Computed values

## VO2, (001)-cut slab, ~7 Å thick
DFT (PBE) results
magnetic moment: 0.20 μ_B/atom

## Heusler Ni2MnSb
DFT (PBE) results
magnetic moment: 0.96 μ_B/atom
measured: saturation moment per atom 0.8175 μB (low-temperature magnetization)

## TiVS4 (P2/m), sheet, 2 layers
DFT-LDA results
magnetic moment: 0.00 μ_B/atom

## B20 MnSi (P213)
DFT-LDA results
magnetic moment: 0.30 μ_B/atom
measured: saturation moment per atom 0.2 μB (cubic B20, single crystal, SQUID magnetometry)

## Fe3CoPdNi (Amm2), (010) surface, 5.3 Å film
DFT (PBEsol) results
magnetic moment: 1.87 μ_B/atom

## (0 1 0) FeCo surface (Cmmm), 4.0 Å thick layer
DFT (PBE) results
magnetic moment: 2.36 μ_B/atom

## MnHfFe4O8 (F-43m)
PW91 results
remark: not the ground state
magnetic moment: 1.55 μ_B/atom

## (1 0 1) Fe2B surface (I4/mcm), 8.0 Å thick layer
DFT (PBEsol) results
magnetic moment: 1.25 μ_B/atom

## (10-10) PtNi surface (R-3m), 3.8 Å thick layer
DFT (PBEsol) results
magnetic moment: 0.51 μ_B/atom

## (1 1 0) PdPtFe2 surface (Pmmm), 6.5 Å thick layer
revPBE results
magnetic moment: 1.71 μ_B/atom

## (10-10) Mn3CrTe4 surface (P-3m1), 3.6 Å thick layer
DFT (PBEsol) results
remark: not the ground state; doubtful
magnetic moment: 1.96 μ_B/atom

## (1 0 0) CoMnAs surface (Pmm2), 12.4 Å thick layer
DFT (PBEsol) results
magnetic moment: 0.99 μ_B/atom

## (1 1 0) L10 FeNi surface, 5.2 Å thick layer
DFT (PBEsol) results
magnetic moment: 1.77 μ_B/atom

## (1 0 0) Co2ThSi2 surface (I4/mmm), 6.0 Å thick layer
DFT (PBEsol) results
magnetic moment: 0.00 μ_B/atom

## VWNb2O8 (Cmm2)
r2SCAN meta-GGA results
remark: not the ground state
magnetic moment: 0.24 μ_B/atom

## (1 1 0) Fe3Co surface (P4/mmm), 7.9 Å thick layer
PW91 results
magnetic moment: 2.42 μ_B/atom